DFT results

rev-vdW-DF2 run on LiCuGa2S4 (I-4) finished: volume per atom = 19.5 Å³ per atom
AM05 run on SrLiZn (P4/nmm) finished: volume per atom = 27.0 Å³ per atom
HSE run on HgTe (P42/mnm), +1% biaxial strain in the (001) plane finished: volume per atom = 37.9 Å³ per atom; vs lab value: unstrained HgTe (F-43m): volume 33.70 Å³/atom (diffraction)
r2SCAN+rVV10 run on Mg2Cd2HgSe5 (Imm2) finished: volume per atom = 27.5 Å³ per atom
r²SCAN run on Zr3CoNi2Al3 (P-62m) finished: volume per atom = 15.8 Å³ per atom
GGA-PBEsol run on SnGe3Si6 (Imm2) finished: volume per atom = 22.0 Å³ per atom
GAM run on In4PAsSb2 (R3m), external pressure of 1.5 GPa finished: volume per atom = 32.2 Å³ per atom
r²SCAN run on 4H-Ag (P63/mmc) finished: volume per atom = 17.3 Å³ per atom; vs lab value: volume 18.04 Å³/atom (diffraction)
optB88-vdW run on Mg2GeO4 (Fd-3m), at 3 GPa finished: volume per atom = 10.2 Å³ per atom; vs lab value: Mg2GeO4 (Fd-3m) at ambient pressure: volume 10.01 Å³/atom (diffraction)
HSE run on Sr2MgAg (R3m) finished: volume per atom = 39.6 Å³ per atom
r²SCAN run on Ta5Pt2 (I4/mmm) finished: volume per atom = 17.3 Å³ per atom
r2SCAN-L run on AgAuZnSiSe4 (I-4) finished: volume per atom = 24.3 Å³ per atom